Simulation summary

- Pd-Ni-Al compound Pd2NiAl3 in P4/mmm: r2SCAN resistivity from phonons at 300 K (in the basal plane) 7.560 μΩ cm, resistivity from phonons at 300 K (along c) 9.181 μΩ cm, electron-phonon coupling constant λ 0.394, electrons' mean free path at 300 K 14.27 nm
- Hf-Ag-Pt-Zn compound HfAgPtZn in I-4m2, keeping the HfRhPtZn lattice: r2SCAN resistivity from phonons at 300 K (in the basal plane) 26.26 μΩ cm, resistivity from phonons at 300 K (along c) 41.88 μΩ cm, electron-phonon coupling constant λ 0.427, electrons' mean free path at 300 K 5.282 nm
- Ru-Pt-Cu-Al compound RuPt2CuAl2 in P-4m2: r2SCAN resistivity from phonons at 300 K (in the basal plane) 27.84 μΩ cm, resistivity from phonons at 300 K (along c) 85.55 μΩ cm, electron-phonon coupling constant λ 0.255, electrons' mean free path at 300 K 6.088 nm
- Mg6SiAl in P4/mmm: r2SCAN resistivity from phonons at 300 K (in the basal plane) 8.768 μΩ cm, resistivity from phonons at 300 K (along c) 10.96 μΩ cm, electron-phonon coupling constant λ 0.411, electrons' mean free path at 300 K 12.21 nm
- Ta2Hf2MoP5 in P-6m2, on the lattice of Ta2Nb2MoP5: PBEsol resistivity from phonons at 300 K (in the basal plane) 55.87 μΩ cm, resistivity from phonons at 300 K (along c) 255.2 μΩ cm, electron-phonon coupling constant λ 0.530, electrons' mean free path at 300 K 2.870 nm
- MoNb3C2N2 in P3m1: r2SCAN resistivity from phonons at 300 K (in the basal plane) 19.52 μΩ cm, resistivity from phonons at 300 K (along c) 259.7 μΩ cm, electron-phonon coupling constant λ 0.265, electrons' mean free path at 300 K 7.741 nm
- Zr-W-Ir compound ZrWIr6 in P-6m2, keeping the TaWIr6 lattice: r2SCAN resistivity from phonons at 300 K (in the basal plane) 10.72 μΩ cm, resistivity from phonons at 300 K (along c) 8.901 μΩ cm, electron-phonon coupling constant λ 0.245, electrons' mean free path at 300 K 15.11 nm
- titanium zinc antimonide (TiZn2Sb) in I-4m2, keeping the ZrZn2Sb lattice: PBEsol resistivity from phonons at 300 K (in the basal plane) 30.16 μΩ cm, resistivity from phonons at 300 K (along c) 51.18 μΩ cm, electron-phonon coupling constant λ 0.364, electrons' mean free path at 300 K 5.170 nm
- Ru-Rh compound RuRh in I4_1/amd: r2SCAN resistivity from phonons at 300 K (in the basal plane) 9.381 μΩ cm, resistivity from phonons at 300 K (along c) 11.88 μΩ cm, electron-phonon coupling constant λ 0.663, electrons' mean free path at 300 K 4.560 nm
- barium iridium germanide (BaIrGe3) in I4mm: PBEsol resistivity from phonons at 300 K (in the basal plane) 28.04 μΩ cm, resistivity from phonons at 300 K (along c) 19.94 μΩ cm, electron-phonon coupling constant λ 0.331, electrons' mean free path at 300 K 9.442 nm
- Ta4ZnGeC2 in P-6m2, keeping the V4ZnGeC2 lattice: PBEsol resistivity from phonons at 300 K (in the basal plane) 23.00 μΩ cm, resistivity from phonons at 300 K (along c) 43.58 μΩ cm, electron-phonon coupling constant λ 0.530, electrons' mean free path at 300 K 4.803 nm
- InGeSbTe3 in P3m1, keeping the InGeGaTe3 lattice: r2SCAN resistivity from phonons at 300 K (in the basal plane) 45.28 μΩ cm, resistivity from phonons at 300 K (along c) 56.94 μΩ cm, electron-phonon coupling constant λ 0.210, electrons' mean free path at 300 K 17.05 nm
- strontium gold silicide (SrAu2Si2) in I4/mmm: r2SCAN resistivity from phonons at 300 K (in the basal plane) 19.53 μΩ cm, resistivity from phonons at 300 K (along c) 12.44 μΩ cm, electron-phonon coupling constant λ 0.474, electrons' mean free path at 300 K 9.159 nm
- Pd-Cu compound PdCu in R-3m: r2SCAN resistivity from phonons at 300 K (in the basal plane) 2.913 μΩ cm, resistivity from phonons at 300 K (along c) 2.817 μΩ cm, electron-phonon coupling constant λ 0.126, electrons' mean free path at 300 K 34.65 nm [expt.: PdCu (Pm-3m): resistivity = 5.48 μΩ cm (polycrystal, 295 K, resistometry)]
- zirconium gallium nitride (Zr2GaN) in R3m: r2SCAN resistivity from phonons at 300 K (in the basal plane) 27.84 μΩ cm, resistivity from phonons at 300 K (along c) 57.30 μΩ cm, electron-phonon coupling constant λ 0.474, electrons' mean free path at 300 K 5.587 nm
- Ca-Hf-Cu compound CaHfCu2 in P4/mmm: r2SCAN resistivity from phonons at 300 K (in the basal plane) 22.05 μΩ cm, resistivity from phonons at 300 K (along c) 80.08 μΩ cm, electron-phonon coupling constant λ 0.408, electrons' mean free path at 300 K 4.857 nm
- copper aluminum silicide (CuAl4Si) in R-3m: r2SCAN resistivity from phonons at 300 K (in the basal plane) 10.39 μΩ cm, resistivity from phonons at 300 K (along c) 24.72 μΩ cm, electron-phonon coupling constant λ 0.459, electrons' mean free path at 300 K 10.25 nm
- barium platinum phosphide (BaPt3P) in P4mm, keeping the SrPt3P lattice: PBEsol resistivity from phonons at 300 K (in the basal plane) 50.90 μΩ cm, resistivity from phonons at 300 K (along c) 25.39 μΩ cm, electron-phonon coupling constant λ 0.759, electrons' mean free path at 300 K 5.094 nm
- Nb-Rh-Pt-Pd compound NbRhPtPd in I-4m2: r2SCAN resistivity from phonons at 300 K (in the basal plane) 21.26 μΩ cm, resistivity from phonons at 300 K (along c) 19.54 μΩ cm, electron-phonon coupling constant λ 0.474, electrons' mean free path at 300 K 6.838 nm
- yttrium nickel nitride (Y2NiN2) in I4/mmm: r2SCAN (remark: doubtful) resistivity from phonons at 300 K (in the basal plane) 53.56 μΩ cm, resistivity from phonons at 300 K (along c) 16.45 μΩ cm, electron-phonon coupling constant λ 0.074, electrons' mean free path at 300 K 27.29 nm
- Mo-Pt compound MoPt3 in I4/mmm: r2SCAN resistivity from phonons at 300 K (in the basal plane) 12.01 μΩ cm, resistivity from phonons at 300 K (along c) 23.47 μΩ cm, electron-phonon coupling constant λ 0.351, electrons' mean free path at 300 K 6.618 nm
- Ca-Y-Ti-Pt compound CaYTiPt2 in I-4m2, keeping the CaScTiPt2 lattice: r2SCAN resistivity from phonons at 300 K (in the basal plane) 60.94 μΩ cm, resistivity from phonons at 300 K (along c) 57.44 μΩ cm, electron-phonon coupling constant λ 0.467, electrons' mean free path at 300 K 3.342 nm
- Au (gold) in Fm-3m, +3% axial strain in the [001] direction: r2SCAN resistivity from phonons at 300 K (in the basal plane) 2.924 μΩ cm, resistivity from phonons at 300 K (along c) 3.037 μΩ cm, electron-phonon coupling constant λ 0.217, electrons' mean free path at 300 K 29.87 nm [expt.: unstrained Au (Fm-3m): resistivity = 2.35 μΩ cm (DC), resistivity = 2.2 μΩ cm (bulk value), electron–phonon coupling constant = 0.13 (femtosecond pump-probe reflectivity)]
- hafnium vanadium niobium nitride (Hf2VNbN4) in P3m1, keeping the Hf2TaNbN4 lattice: PBEsol resistivity from phonons at 300 K (in the basal plane) 66.91 μΩ cm, resistivity from phonons at 300 K (along c) 62.79 μΩ cm, electron-phonon coupling constant λ 0.484, electrons' mean free path at 300 K 2.989 nm
- Ta4Mo3 in R-3m: r2SCAN resistivity from phonons at 300 K (in the basal plane) 10.57 μΩ cm, resistivity from phonons at 300 K (along c) 11.17 μΩ cm, electron-phonon coupling constant λ 0.442, electrons' mean free path at 300 K 9.532 nm
- Ti-Ag-Sn compound TiAgSn in P6_3/mmc: r2SCAN resistivity from phonons at 300 K (in the basal plane) 154.7 μΩ cm, resistivity from phonons at 300 K (along c) 34.91 μΩ cm, electron-phonon coupling constant λ 0.386, electrons' mean free path at 300 K 3.993 nm
- Zr-Ta-Nb compound ZrTaNb in I4mm, keeping the TiTaNb lattice: PBEsol resistivity from phonons at 300 K (in the basal plane) 35.64 μΩ cm, resistivity from phonons at 300 K (along c) 52.14 μΩ cm, electron-phonon coupling constant λ 1.630, electrons' mean free path at 300 K 1.523 nm
- NbO (niobium(II) oxide) in Pm-3m, -0.5% axial strain in the [111] direction: PBEsol resistivity from phonons at 300 K (in the basal plane) 14.59 μΩ cm, resistivity from phonons at 300 K (along c) 14.51 μΩ cm, electron-phonon coupling constant λ 0.465, electrons' mean free path at 300 K 9.183 nm [expt.: unstrained NbO (NaCl type, Pm-3m): resistivity = 13 μΩ cm (300 K)]
- RuCo2Al3 in P4/mmm: r2SCAN resistivity from phonons at 300 K (in the basal plane) 6.870 μΩ cm, resistivity from phonons at 300 K (along c) 5.671 μΩ cm, electron-phonon coupling constant λ 0.171, electrons' mean free path at 300 K 32.25 nm
- Ba-Pd-Ag-Zn compound BaPdAgZn in R3m: r2SCAN resistivity from phonons at 300 K (in the basal plane) 12.15 μΩ cm, resistivity from phonons at 300 K (along c) 56.27 μΩ cm, electron-phonon coupling constant λ 0.255, electrons' mean free path at 300 K 12.07 nm
- Ir-Cu compound IrCu3 in P-6m2: r2SCAN resistivity from phonons at 300 K (in the basal plane) 8.306 μΩ cm, resistivity from phonons at 300 K (along c) 11.65 μΩ cm, electron-phonon coupling constant λ 0.433, electrons' mean free path at 300 K 9.521 nm
- HfNiSi4 in R-3m, on the lattice of TiNiSi4: PBEsol resistivity from phonons at 300 K (in the basal plane) 36.96 μΩ cm, resistivity from phonons at 300 K (along c) 19.28 μΩ cm, electron-phonon coupling constant λ 0.311, electrons' mean free path at 300 K 9.060 nm